CdS (cadmium sulfide) in P4₂/mnm, [110] axis strained uniaxially by -1.2% | GGA-PBEsol (remark: without LO-TO splitting) | highest optical phonon frequency at Γ: 313 cm-1; vs experiment: CdS (F-43m): highest zone-centre phonon 246 cm⁻¹ (film, 4.1 nm, 100 K, in situ resonant Raman)
B2 In1 O6 Sr1 in R-3 | HSE | computed Eg: 0.00 eV
Hf2Zr3NbN6 in P-6m2 | GGA-PBEsol | room-temperature resistivity: 32.4 μΩ·cm
BaSnO3 in R-3c | HSE (remark: doubtful) | computed Eg: 2.60 eV; vs experiment: BaSnO3 (cubic perovskite, Pm-3m): band gap 2.99 eV (single crystal, 300 K, optical absorption)
MgIn2HfO6 in R3, -4.5% uniaxial strain along [11-20], other dimensions held | LDA | computed lowest direct band-gap energy E_dir: 2.792 eV
NiAs-type SnCu in P63/mmc | GGA-PBEsol | phonon contribution to the basal-plane electrical resistivity at 300 K: 4.979 μΩ·cm | phonon-limited electrical resistivity ρc at 300 K: 6.673 μΩ·cm | electron-phonon coupling constant λ: 0.320 | average distance an electron travels between collisions at 300 K: 17.16 nm
Nb2AgC in P63/mmc | HSE | ΔHf: -0.33 eV atom⁻¹
ScInSe₂ (scandium indium selenide) in Amm2, lattice parameters set to PrInSe₂ values | HSE | computed Eg: 0.00 eV
RbMgBiCl₆ (rubidium magnesium bismuth chloride) in P312 | GGA-PBEsol | single-crystal elastic constant C33: 13.74 GPa | single-crystal elastic constant C44: 6.41 GPa | Poisson's ratio (Hill): 0.326 | polycrystalline longitudinal sound velocity: 2.734 km/s | S-wave velocity of the polycrystalline material: 1.390 km/s | Debye temperature (elastic): 146.4 K
TiMo₂Ga intermetallic in P4/mmm | HSE (remark: doubtful) | Fermi velocity averaged over the Fermi surface: 5.629 10⁵ m/s
ScBiO₃ (scandium bismuth oxide) in R-3, pressurized to 2 GPa | r²SCAN | εs: 35.0
S1 Se7 Ti3 W1 in P3m1 | r2SCAN+D3(BJ) | lowest q = 0 optical phonon frequency ν_opt (minus sign if imaginary): 14.65 cm-1
CsMg₄P₃ (cesium magnesium phosphide) in P4/mmm | rSCAN | ΔHf: -0.81 eV atom⁻¹
K₂BaTa₂O₇ (potassium barium tantalum oxide) in I4/mmm, lattice parameters set to K₂SrTa₂O₇ values | r2SCAN+D3(BJ) | εs: 28.4
PdNiIn₂ intermetallic in Fm-3m | HSE | single-crystal elastic constant C44: 58.39 GPa | Poisson's ratio (Hill): 0.365 | polycrystalline longitudinal sound velocity: 4.269 km/s | S-wave velocity of the polycrystalline material: 1.969 km/s | Debye temperature (elastic): 260.0 K
MnFeAl intermetallic in P4/nmm | rMS-RPBEl | DOS within ~0.2 eV of EF: 0.705 states/eV per atom | electron spin polarization in an energy window around EF: 4.21 % | maximum local spin moment: 2.114 Bohr magnetons
CaCoCu₂ intermetallic in R3m | GGA-PBEsol (remark: without LO-TO splitting) | highest optical phonon frequency at Γ: 279 cm-1
Mg₂PdH₄ (magnesium palladium hydride) in I4/mmm | LAK | ΔHf: -0.21 eV atom⁻¹
BaGa₂O₄ (barium gallium oxide) in C2 | r²SCAN | harmonic mean of the directional hole effective masses: 1.461 m_0 | GH: 34.37 GPa | E_Hill: 89.47 GPa | frequency of the highest optical mode at Γ in the computed cell: 791.5 cm-1 | Poisson's ratio (Hill): 0.301 | polycrystalline longitudinal sound velocity: 4.861 km/s
TiTaCu intermetallic in P4/nmm, pressurized to 6 GPa | SevenNet-l3i5 (machine-learned potential) | atomic volume: 15.4 Å³ per atom
Co₂Si (cobalt silicide) in Fm-3m | HSE (remark: doubtful) | atomic volume: 11.8 Å³ per atom; vs experiment: Co2Si (Pnma): volume 10.89 Å³/atom (diffraction)
L10 FePt in P4/mmm, at 3 GPa | SCAN | computed Eg: 0.00 eV
InGaAl2Sb3As in Cm | TASK | me*: 0.07 m_0
Sc3CoIn2 in P4/mmm, +1.2% biaxial strain in the (110) plane | PET-OMat-S (machine-learned potential) | atomic volume: 20.4 Å³ per atom
Cs₂TlVSe₄ (cesium thallium vanadium selenide) in I-42m, pressurized to 0.5 GPa | HSE | computed lowest direct band-gap energy E_dir: 2.488 eV
Hf1 P2 Si2 Ta1 in P4mm | HSE | computed Eg: 0.00 eV
Y2AgAuTe in P-6m2 | GGA-PBEsol | bulk elastic modulus: 73 GPa
Ag2 S2 Se2 Si1 Zn1 in Fmm2 | HSE | harmonic mean of the directional hole effective masses: 0.706 m_0
Sn₂TiTe₆ (tin titanium telluride) in P-3m1 | BEEF-vdW | ΔHf: -0.25 eV atom⁻¹
Ba2SrHf2O7 in I4/mmm | HISS+SOC | atomic volume: 15.4 Å³ per atom
N2S3O2 in C2/c, at 8 GPa | r2SCAN+D3(BJ) (remark: without LO-TO splitting) | highest optical phonon frequency at Γ: 1207 cm-1
Cu2GaAlSeS3 in P1 | HSE | computed lowest direct band-gap energy E_dir: 2.380 eV | harmonic mean of the directional hole effective masses: 0.549 m_0